{"formula": "MgNiFe₄O₈", "sg": "C2/m", "xc": "HSE06", "calculated bandgap energy [eV]": 2.50, "lab value": "MgNiFe4O8 (alloy, Fd-3m): band gap = 1.92 eV (nanostructure, UV-visible spectroscopy)"}
{"formula": "RbCo(SO₄)₂", "sg": "C2/m", "xc": "HSE06", "calculated bandgap energy [eV]": 2.49}
{"formula": "KCuRu₂O₈", "sg": "R3̄", "xc": "HSE06", "calculated bandgap energy [eV]": 0.42}
{"formula": "CsPuS₂", "sg": "R3̄m", "xc": "r2SCAN+rVV10", "calculated bandgap energy [eV]": 0.37}
{"formula": "CaPd₄P₂", "sg": "P4₂/mnm", "xc": "r²SCAN", "calculated bandgap energy [eV]": 0.00}
{"formula": "Sc₂CoGa₈", "sg": "P4/mmm", "xc": "r²SCAN", "calculated bandgap energy [eV]": 0.00}
{"formula": "Y₅Ir₂Au", "sg": "I4/mcm", "xc": "r²SCAN", "calculated bandgap energy [eV]": 0.00}
{"formula": "ScNpTiO₆", "sg": "P4₂nm", "xc": "HSE06", "calculated bandgap energy [eV]": 3.03}
{"formula": "MgMn₆(PO₄)₆", "sg": "P1", "xc": "HSE06", "calculated bandgap energy [eV]": 1.91}
{"formula": "RbAgBrCl₂", "sg": "P4/mmm", "xc": "r2SCAN+rVV10", "calculated bandgap energy [eV]": 0.00}
{"formula": "Na₃PdGa₃O₈", "sg": "R3̄m", "xc": "HSE06", "calculated bandgap energy [eV]": 3.53}
{"formula": "Y₂AuGe", "sg": "P2₁/m", "xc": "r²SCAN", "calculated bandgap energy [eV]": 0.00}
{"formula": "TlPr(SeO₃)₂", "sg": "C2/c", "xc": "HSE06", "remark": "4f levels left out", "calculated bandgap energy [eV]": 4.84}
{"formula": "YNiP", "sg": "P63/mmc", "xc": "HSE06", "calculated bandgap energy [eV]": 0.00}
{"formula": "Ca₆TiO₈", "sg": "Fm3̄m", "xc": "GW (G0W0@r2SCAN)", "calculated bandgap energy [eV]": 6.07}
{"formula": "Cu3B7O13Br", "sg": "F-43c", "xc": "r²SCAN", "calculated bandgap energy [eV]": 0.91}
{"formula": "Cs2LiSrBr5", "sg": "Cmc21", "xc": "r2SCAN+rVV10", "calculated bandgap energy [eV]": 4.85}
{"formula": "Ca₂NbVO₆", "sg": "P2₁/c", "xc": "HSE06", "calculated bandgap energy [eV]": 2.30}
{"formula": "Cs8As2Te", "sg": "Immm", "xc": "HSE06", "calculated bandgap energy [eV]": 0.97}
{"formula": "C₁₈H₁₄N₂O₂", "sg": "P1̄", "xc": "HSE06", "calculated bandgap energy [eV]": 3.49}
{"formula": "GaCrBr₂F", "sg": "P4/mmm", "xc": "HSE06", "calculated bandgap energy [eV]": 0.65}
{"formula": "BaNdAuSe₂S", "sg": "Cmcm", "xc": "HSE06", "remark": "4f levels left out", "calculated bandgap energy [eV]": 1.89}
{"formula": "Cu7PSe6", "sg": "P213", "xc": "HSE06", "calculated bandgap energy [eV]": 0.94}
{"formula": "TlBaSrCa₂Cu₃O₉", "sg": "Pm", "xc": "HSE06", "calculated bandgap energy [eV]": 0.00}